First-principles data

In the lab, C5H5NO3 (Pnma) at ambient pressure shows a volume of 10.29 Å³/atom (293 K, diffraction). With rVV10, we obtain for C5H5NO3 [Pnma] (at 1 GPa) a volume of 9 Å³ per atom.

With PET-MAD-S 1.6 (machine-learned potential), we obtain for Ti₂NbCu₆ [No. 191] a volume of 13 Å³ per atom.

With GGA-PBEsol, we obtain for Ba4RhAg3 [R-3m] a volume of 30 Å³ per atom.

With r2SCAN+D3(BJ), we obtain for C₂H₁₂F₆N₆Ti [No. 12] a volume of 9 Å³ per atom.

Calculations on Mg₂Cu₃Si [No. 166] with r²SCAN yield a volume of 14 Å³ per atom.

Experimentally, HgBr2 (Cmc21) at ambient pressure has a volume of 32.73 Å³/atom (diffraction). With r2SCAN+D3(BJ), we obtain for mercuric bromide (HgBr₂) [No. 36] (under an applied pressure of 3 GPa) a volume of 27 Å³ per atom.

Calculations on CF₂OS [No. 14] (-0.75% isotropic strain within the (010) plane) with HSE06+D3 yield a volume of 16 Å³ per atom.

Calculations on Fe₂Ni [No. 63] with GGA-PBEsol yield a volume of 11 Å³ per atom.

In experiments on Ta2VO6 (P42/mnm), the volume is 11.05 Å³/atom (diffraction). Calculations on Ta₂VO₆ [No. 136] with MACE-MPA-0 (machine-learned potential) (remark: not the ground state) yield a volume of 12 Å³ per atom.

With SevenNet-0 (machine-learned potential), we obtain for InGa₄Al₂P₇ [No. 160] a volume of 22 Å³ per atom.

Calculations on TaNb₂Cr₂N₅ [No. 44] (under an applied pressure of 15 GPa) with HSE yield a volume of 9 Å³ per atom.

With GGA-PBEsol, we obtain for Ta₂CoIrSi₂ [No. 115] a volume of 16 Å³ per atom.

With HISS, we obtain for Cs₄CdAs₂ [No. 166] a volume of 49 Å³ per atom.

Calculations on MoCuAl₂ [No. 123] (+1.2% isotropic strain within the (100) plane) with rSCAN yield a volume of 14 Å³ per atom.

Calculations on InTlF₆ [No. 148] with PET-MAD-S 1.6 (machine-learned potential) (remark: doubtful: it relaxed to a cell whose proportions differ from the given one's by over 8%) yield a volume of 15 Å³ per atom.

Calculations on HfZrTi2Nb4Ge4 [Amm2] with GGA-PBEsol yield a volume of 17 Å³ per atom.

Calculations on Cs₂CaZn₂S₄ [No. 12] (uniaxial strain ε = +2% along [010]) with SevenNet-l3i5 (machine-learned potential) yield a volume of 28 Å³ per atom.

Calculations on CuGa₂PS₂ [No. 119] (uniaxial strain ε = +1.5% along [001]) with AM05 yield a volume of 19 Å³ per atom.

With PET-MAD-S 1.6 (machine-learned potential), we obtain for ZnAuAg3 [Cm] (Cm order with 56% unlike pairs) a volume of 17 Å³ per atom.

Calculations on PdPt₂Sb₂ [No. 166] (uniaxial strain ε = +1% along [112̄0]) with r²SCAN yield a volume of 20 Å³ per atom.

When TiS (R-3m) at ambient pressure is measured, the volume is 14.86 Å³/atom (diffraction). Calculations on titanium monosulfide (TiS) [No. 187] (under an applied pressure of 16 GPa) with GGA-PBEsol yield a volume of 13 Å³ per atom.

With optB88-vdW, we obtain for Mg₆SnSiNF [No. 216] (uniaxial strain ε = -1.6% along [111]) a volume of 17 Å³ per atom.

Calculations on Sc₃ZrRu₄ [No. 12] with MACE-MPA-0 (machine-learned potential) yield a volume of 17 Å³ per atom.

Calculations on SrFeRhAs₂ [No. 22] (F222 ordered phase) with r²SCAN yield a volume of 19 Å³ per atom.

With PET-OMat-S (machine-learned potential), we obtain for ordered ZrIn₀.₅Al₀.₂₅Ga₀.₂₅ [No. 65] (-2% isotropic strain within the (001) plane) a volume of 20 Å³ per atom.

Calculations on ordered Sn₀.₂Ge₀.₈Te [No. 8] (uniaxial strain ε = +1% along [100]) with CHGNet 0.3.0 (machine-learned potential) yield a volume of 28 Å³ per atom.

With r2SCAN+D3(BJ)+SOC, we obtain for Au₅Zn₃ [No. 123] (under an applied pressure of 10 GPa) a volume of 15 Å³ per atom.

With PET-MAD-S 1.6 (machine-learned potential), we obtain for In₅N₄P [No. 160] (uniaxial strain ε = -1% along [112̄0]) a volume of 17 Å³ per atom.

With GGA-PBEsol, we obtain for TiCu3Al [Cmcm] a volume of 13 Å³ per atom.

Calculations on Pd₃Ag₂Sb [No. 65] with PET-OMat-S (machine-learned potential) yield a volume of 17 Å³ per atom.

With HSE, we obtain for Ca₃LaRh₄Sn₈ [No. 8] a volume of 22 Å³ per atom.

Measurements on IrSn (P63/mmc) find a volume of 19.05 Å³/atom (diffraction). With PET-OMAD-S (machine-learned potential), we obtain for IrSn [No. 63] a volume of 19 Å³ per atom.